First-principles data

lautite (AsCuS), (1 0 0) facet, film thickness 5.7 Å / PBEsol / calculated direct band gap: 0.148 eV
MoS₃SeW, 2D sheet / LDA (remark: doubtful) / E_vac − E_VBM: 6.12 eV
GePt₂Si [Pmn2₁] / PBEsol / density of states within about 0.2 eV of the Fermi energy: 0.249 states/eV per atom
Ta2W2Ge3Si5 [Pm], neutral Ta vacancy (next to 3 Ge and 7 Si), 24-atom cell, from the pure elements / r2SCAN / E_form: 3.60 eV
(0 0 1) As₄Fe surface [C2/c], film thickness 8.9 Å / PBEsol (remark: doubtful) / vacuum work function: 4.87 eV
In₃SSe₂, 2D sheet / PBE (remark: doubtful) / E_vac − E_VBM: 5.99 eV
WMoS2Se2 [Cm], sheet, 1 layer / GLLB-SC / calculated direct band gap: 2.090 eV; vs measured: WMoS2Se2 (alloy, P63/mmc): optical gap = 1.74 eV (nanostructure, UV-Vis absorbance)
(0 1 0) Ga₃Sn surface [Cm], film thickness 7.8 Å / PBE / avg. NN distance rNN: 2.605 Å / slab thickness between the outermost nuclei: 5.170 Å / minimum interatomic distance: 2.518 Å
HfLa₄O₁₂Zr₂ [R-3] / MACE-MPA-0 (machine-learned potential) / bulk modulus K: 139 GPa
Mg3Zn2O5 [Immm], (001) surface, 22.7 Å film / PBE / specific surface energy: 1.47 J/m2
SeTeZn₂ [R3m], antimony on the zinc site (next to 1 Se and 3 Te), 1 in every 14 substituted / PBEsol / calculated largest energy gap near the Fermi level: 0.548 eV / calculated E_gap (HOMO-LUMO): 0.000 eV; vs measured: undoped ZnSe0.5Te0.5 (alloy, F-43m): band gap = 2.3 eV
MnBi [P63/mmc], (11-20) surface, 6.3 Å film / WC / density of states within about 0.2 eV of the Fermi energy: 0.514 states/eV per atom / spin polarisation in the vicinity of the Fermi level: -15.34 % / maximum local spin moment: 3.970 Bohr magnetons
Ga2SeS [R3m], sheet, 2 layers / PBE+D3(BJ) (remark: doubtful) / electron affinity: 3.76 eV
BiSSbTe₂ [R3m], 2D sheet, 1-layer / PBE+D3(BJ) / avg. NN distance rNN: 2.925 Å / thickness d from the bottommost to the topmost atom: 7.251 Å / unit-cell edge length a: 4.169 Å
MgO₃Zn₂ [P3m1], neutral oxygen vacancy (site 5 of 6), 36-atom cell, μi = μi(pure element) / PBEsol / E_form: 4.39 eV
Mg₂N₄SiSn [I-4], neutral antisite magnesium on the tin sublattice, calculated in a cell of 32 atoms / PBE (remark: doubtful: a missing or small moment may come from starting with too little spin, or none) / total magnetization of the cell: 0.000 Bohr magnetons / maximum local spin moment: 0.000 Bohr magnetons
GeSi₁₁ [Pmm2] / PBE / unit-cell edge length a: 3.883 Å / b-axis lattice constant: 11.65 Å / c: 5.482 Å
(11-20) C₂NbSc surface [R-3m], film thickness 7.9 Å / PBEsol / vacuum work function: 3.82 eV
Bi₄SSe₅ [C2/m], 2D sheet, 1-layer / HSE06@PBE / electron affinity: 4.82 eV
monoclinic gallium oxide / PBE / mean atomic volume: 11.0 A^3/atom; vs measured: volume = 10.44 Å³/atom (273 K, diffraction)
AlCl₆Cs₂Na [Fm-3m], neutral interstitial hydrogen atom, calculated in a cell of 30 atoms / PBEsol / largest atomic shift in the host crystal: 0.705 Å
MoSe₄W [P-6m2], neutral selenium vacancy (next to 3 W), 24-atom cell, μi = μi(pure element) / LDA (remark: doubtful: it includes the strain energy of another functional's geometry) / E_form: 3.43 eV
(11-20) C₂HfZr surface [R-3m], film thickness 6.6 Å / PET-OMat-S (machine-learned potential) / specific surface energy: 3.11 J/m2
trigonal selenium, substitutional phosphorus atom, P doping level: 3.7% / PBE+D3(BJ) / unit-cell edge length a: 4.053 Å / c: 5.056 Å / average distance from the dopant site to its 2 nearest neighbors: 2.324 Å / volumetric strain based on volume per atom: -1.197 %
(0 0 1) Te₄Ti₃ surface [C2/m], film thickness 12.4 Å / PBE / vacuum work function: 4.70 eV
rutile WO2 [P42/mnm], (110) surface, 10.5 Å film / r2SCAN / density of states within about 0.2 eV of the Fermi energy: 0.353 states/eV per atom
MoSSe, 2D sheet / HSE06 / E_vac − E_VBM: 5.99 eV
(10-10) lutetium fluoride surface [P-3m1], film thickness 13.4 Å / PBEsol / specific surface energy: 0.33 J/m2
CuMnO₂ [P-1], silver on the copper site, 1 in every 8 substituted / WC / total magnetization of the cell: 0.000 Bohr magnetons / maximum local spin moment: 3.419 Bohr magnetons
MgZnO2 [R-3m], Li substituting for Zn, 1 in 7 / PBEsol / unit-cell edge length a: 2.995 Å / c: 14.58 Å / average distance from the dopant site to its 6 nearest neighbors: 2.165 Å / volumetric strain based on volume per atom: -1.087 %
TlSe-type thallium indium diselenide, neutral antisite thallium on the indium sublattice, calculated in a cell of 32 atoms / PBEsol / average outward displacement of the defect's nearest neighbors: 0.072 Å / largest atomic shift in the host crystal: 0.078 Å
iridium oxide [P4₂/mnm], chromium on the iridium site, 1 in every 8 substituted / PBEsol / density of states within about 0.4 eV of the Fermi energy: 0.446 states/eV per atom / spin polarisation in the vicinity of the Fermi level: 8.22 % / total magnetization of the cell: 1.508 Bohr magnetons / maximum local spin moment: 2.079 Bohr magnetons